[r2SCAN, without spin-orbit coupling] ZnBe2Te3 (P63mc): conduction-band effective mass = 0.46 m_e
[r2SCAN meta-GGA] Ag2NbSbO6 (R3): V/N = 13.7 Å3/atom
[r2SCAN+rVV10] ordered RuGa0.5Al0.5 (Fm-3m): crystal density = 9.35 g/cm^3, energy relative to competing phases = 7 meV atom⁻¹, cohesive energy = 5.56 eV per atom, DOS(EF) = 0.81 per eV per atom
[r2SCAN meta-GGA] TlAl3Te5 (P2_13): B0 = 30 GPa
[r2SCAN meta-GGA] Sc2TiB5 (Cmcm), spin-orbit: if heavy: r2SCAN resistivity of a square wire of width 8 nm at 300 K, including any spin-orbit correction = 17.1 micro-ohm cm
[r2SCAN meta-GGA] Nb4WSi3 (I4/mcm): rms group velocity of electrons at the Fermi energy = 2.94 10⁵ m/s, plasma frequency for light polarized along a = 2.79 eV, plasma frequency ωp along b = 2.79 eV, plasma frequency ωp along c = 3.44 eV
[full matrix elements in PBEsol, on HSE06's bands] As2Te2Se (R-3m), carriers: electrons: μe from full e–ph matrix elements = 1500 cm²/Vs
[HSE06 hybrid DFT] MoSCl (F-43m): calculated band gap = 1.86 eV
[r2SCAN meta-GGA] downeyite (SeO2): V/N = 15.2 Å3/atom; vs observed: volume = 14.58 Å³/atom (139 K, diffraction)
[HSE06 hybrid DFT] KNbS2 (P63/mmc): calculated band gap = 1.16 eV
[an independent-particle absorption spectrum (r2SCAN+U)] CaCu2O4 (I4_1/a): maximum theoretical power conversion efficiency (PCE) of a solar absorber layer 100 nm thick = 19.4 %
[r2SCAN meta-GGA] MnRuAl3 (P3m1): V/N = 16.1 Å3/atom
[DFT (PBEsol)] TaMn (Pm-3m): V/N = 13.8 Å3/atom
[HSE06 hybrid DFT] Ti4Ni4Zn2Ge5 (I-4): magnetic moment per atom = 0.00 μB/atom
[DFT (PBEsol)] (210)-oriented Rh2Te surface (Fm-3m): workfunction = 4.65 eV
[r2SCAN+rVV10] InSb2Se2S2Cl (C2/m): magnetic moment per atom = 0.00 μB/atom